[r2SCAN+rVV10] Au2Ge2La [I4/mmm]: longitudinal wave velocity v_l = 3.82 km s⁻¹, transverse sound velocity = 1.92 km s⁻¹, Debye temperature = 232 K
[LAK] chalcopyrite zinc tin arsenide: longitudinal wave velocity v_l = 4.49 km s⁻¹, transverse sound velocity = 2.63 km s⁻¹, Debye temperature = 288 K [expt.: transverse speed of sound = 2.49 km/s, Debye temperature = 271.1 K (extrapolated to 0 K)]
[r2SCAN+D4] α-niobium dioxide [I41/a]: longitudinal wave velocity v_l = 7.83 km s⁻¹, transverse sound velocity = 3.94 km s⁻¹, Debye temperature = 575 K [expt.: longitudinal speed of sound = 7.877 km/s (tetragonal, 298 K, Hill average from single-crystal constants, ultrasonic pulse), transverse speed of sound = 4.069 km/s (tetragonal, 298 K, Hill average from single-crystal constants, ultrasonic pulse), Debye temperature = 596 K (low-temperature phase (distorted rutile), from elastic constants)]
[rVV10] Ga4Mn [Im-3m]: longitudinal wave velocity v_l = 5.11 km s⁻¹, transverse sound velocity = 3.09 km s⁻¹, Debye temperature = 387 K [expt.: Debye temperature = 389 K (cubic PtHg4 type, calorimetric, relaxation calorimetry)]
[PBEsol] K4Si23 clathrate: longitudinal wave velocity v_l = 7.78 km s⁻¹, transverse sound velocity = 4.66 km s⁻¹, Debye temperature = 565 K [expt.: Debye temperature = 577 K (type-I clathrate)]
[revTPSS] gamma-silicon nitride [Fd-3m]: longitudinal wave velocity v_l = 12.7 km s⁻¹, transverse sound velocity = 7.99 km s⁻¹, Debye temperature = 1279 K [expt.: longitudinal speed of sound = 12.55 km/s (cubic spinel (gamma), ceramic, Brillouin scattering), transverse speed of sound = 7.84 km/s (cubic spinel (gamma), ceramic, Brillouin scattering); Si3N4 (phase not stated): Debye temperature = 1248 K]
[r2SCAN+D4] tetradymite-type Sb2Te2Se [R-3m]: longitudinal wave velocity v_l = 2.94 km s⁻¹, transverse sound velocity = 1.74 km s⁻¹, Debye temperature = 173 K
[PBE+D3] rock-salt LaN [Fm-3m]: longitudinal wave velocity v_l = 5.62 km s⁻¹, transverse sound velocity = 3.17 km s⁻¹, Debye temperature = 398 K [expt.: Debye temperature = 300 K (B1, calorimetric, computed per mole of metal atoms, not per mole of all atoms, low-temperature specific heat)]
[optB88-vdW] sodium iodide (NaI) [Fm-3m]: longitudinal wave velocity v_l = 2.89 km s⁻¹, transverse sound velocity = 1.65 km s⁻¹, Debye temperature = 167 K [expt.: longitudinal speed of sound = 2.72 km/s (298 K), transverse speed of sound = 1.518 km/s (NaCl structure, polycrystal, derived from elastic constants and density, VRH average), Debye temperature = 156.1 K (rock salt, from elastic constants)]
[BEEF-vdW] chalcopyrite CuInS2 [I-42d]: longitudinal wave velocity v_l = 4.51 km s⁻¹, transverse sound velocity = 2.32 km s⁻¹, Debye temperature = 272 K [expt.: Debye temperature = 273 K (calorimetric, low-temperature heat capacity)]
[r2SCAN+rVV10] calcium magnesium silicide (CaMgSi) [Pnma]: longitudinal wave velocity v_l = 7.11 km s⁻¹, transverse sound velocity = 4.46 km s⁻¹, Debye temperature = 515 K
[AM05] FeTi [Pm-3m]: longitudinal wave velocity v_l = 7.07 km s⁻¹, transverse sound velocity = 3.86 km s⁻¹, Debye temperature = 548 K [expt.: Debye temperature = 529 K (CsCl type, Mossbauer lattice temperature from 78-295 K slope, bare Fe atom mass assumed, 57Fe Mossbauer recoil-free fraction)]
[revTPSS] chalcopyrite cadmium germanium arsenide [I-42d]: longitudinal wave velocity v_l = 4.07 km s⁻¹, transverse sound velocity = 2.20 km s⁻¹, Debye temperature = 247 K [expt.: longitudinal speed of sound = 3.78 km/s, Debye temperature = 253 K (single crystal)]
[PBE+D3] chalcopyrite CdSnAs2 [I-42d]: longitudinal wave velocity v_l = 3.86 km s⁻¹, transverse sound velocity = 2.02 km s⁻¹, Debye temperature = 219 K [expt.: transverse speed of sound = 2.06 km/s, Debye temperature = 234.4 K (T -> 0 K)]
[r2SCAN+D3] fcc iridium: longitudinal wave velocity v_l = 5.64 km s⁻¹, transverse sound velocity = 3.30 km s⁻¹, Debye temperature = 451 K [expt.: longitudinal speed of sound = 5.38 km/s (298 K), transverse speed of sound = 3050 m/s (fcc), Debye temperature = 420 K (low-temperature value)]
[LDA] EuAuSb [P63/mmc]: longitudinal wave velocity v_l = 3.17 km s⁻¹, transverse sound velocity = 1.69 km s⁻¹, Debye temperature = 192 K
[PBEsol] CMgNi3 [Pm-3m]: longitudinal wave velocity v_l = 6.48 km s⁻¹, transverse sound velocity = 3.05 km s⁻¹, Debye temperature = 450 K [expt.: Debye temperature = 284 K (calorimetric, T³ term of the low-temperature heat capacity)]
[RPBE] Ti3SiC2 [P63/mmc]: longitudinal wave velocity v_l = 8.96 km s⁻¹, transverse sound velocity = 5.51 km s⁻¹, Debye temperature = 784 K [expt.: longitudinal speed of sound = 9.19 km/s (at room temperature, by resonant ultrasound spectroscopy, on a polycrystal), transverse speed of sound = 5570 m/s (312 MAX phase), Debye temperature = 784 K (polycrystal, from elastic constants, ultrasonic pulse-echo)]
[r2SCAN+rVV10] alpha-potassium lutetium tungstate: longitudinal wave velocity v_l = 4.77 km s⁻¹, transverse sound velocity = 2.47 km s⁻¹, Debye temperature = 347 K [expt.: Debye temperature = 303 K (calorimetric, T^3 term of the low-temperature heat capacity)]
[vdW-DF3-opt2] FeSi-type GaPd: longitudinal wave velocity v_l = 4.61 km s⁻¹, transverse sound velocity = 2.32 km s⁻¹, Debye temperature = 315 K
[vdW-DF3-opt2] zincblende gallium phosphide [F-43m]: longitudinal wave velocity v_l = 6.02 km s⁻¹, transverse sound velocity = 3.55 km s⁻¹, Debye temperature = 425 K [expt.: longitudinal speed of sound = 6.32 km/s (298 K), transverse speed of sound = 3.75 km/s, Debye temperature = 446 K (sphalerite)]
[r2SCAN+D3] monoclinic copper germanium sulfide: longitudinal wave velocity v_l = 5.46 km s⁻¹, transverse sound velocity = 2.86 km s⁻¹, Debye temperature = 360 K [expt.: longitudinal speed of sound = 5.66 km/s (298 K, ultrasonic), Debye temperature = 254 K (300 K)]
[BLYP] corundum-type vanadium sesquioxide: longitudinal wave velocity v_l = 8.10 km s⁻¹, transverse sound velocity = 4.39 km s⁻¹, Debye temperature = 668 K [expt.: longitudinal speed of sound = 7.517 km/s (α-Al2O3 type (trigonal), single crystal, 273 K, Hill average, ultrasonic pulse), transverse speed of sound = 4.058 km/s (α-Al2O3 type (trigonal), single crystal, 273 K, Hill average, ultrasonic pulse), Debye temperature = 580 K]
[RPBE] TmNi2B2C [I4/mmm]: longitudinal wave velocity v_l = 5.82 km s⁻¹, transverse sound velocity = 2.99 km s⁻¹, Debye temperature = 444 K [expt.: TmNi2B2C (phase not stated): Debye temperature = 320 K (1.5 to 400 K, calorimetric, specific heat)]